Calculated properties

[r²SCAN] Ti2Sn intermetallic [P6_3/mmc, hexagonal]: volume = 18.2 A^3/atom; vs experiment: volume = 17.81 Å³/atom (diffraction)
[r²SCAN] ScRuPdSn [F-43m]: volume = 16.8 A^3/atom
[r²SCAN] Hf2Co3Ru intermetallic [R-3m, rhombohedral]: volume = 14.4 A^3/atom
[r2SCAN+U+rVV10] cadmium manganese bromide Cd5MnBr12 [C2/m, monoclinic]: volume = 28.4 A^3/atom
[r²SCAN] Mn2Co2GaGe [Pmc21]: volume = 12.7 A^3/atom
[r²SCAN] Hf3Co2RhGa3 intermetallic [P-62m, hexagonal]: volume = 15.6 A^3/atom
[r²SCAN] Ni3Rh4Ge [I4/mmm]: volume = 12.8 A^3/atom
[r²SCAN] HfTi5Ga6 intermetallic [Immm, orthorhombic]: volume = 15.9 A^3/atom
[r²SCAN] magnesium cadmium sulfide MgCdS2 [C2/m, monoclinic]: volume = 22.7 A^3/atom
[r²SCAN] Y2Ag3SnSe6 [C2/m]: volume = 23.9 A^3/atom
[r²SCAN] AcNpPO2 [Cmcm, orthorhombic]: volume = 19.3 A^3/atom
[r2SCAN+U] ZnV3O7 [Pnma]: volume = 12.2 A^3/atom
[r²SCAN] V3Mo2Ru intermetallic [P4/mmm, tetragonal]: volume = 14.0 A^3/atom
[r2SCAN+rVV10] C12H36I4O6S6Zn [R-3]: volume = 11.5 A^3/atom
[r²SCAN] Co5PdPt2 intermetallic [I4/mmm, tetragonal]: volume = 12.7 A^3/atom
[r²SCAN] YZr2Cu intermetallic [Immm, orthorhombic]: volume = 22.2 A^3/atom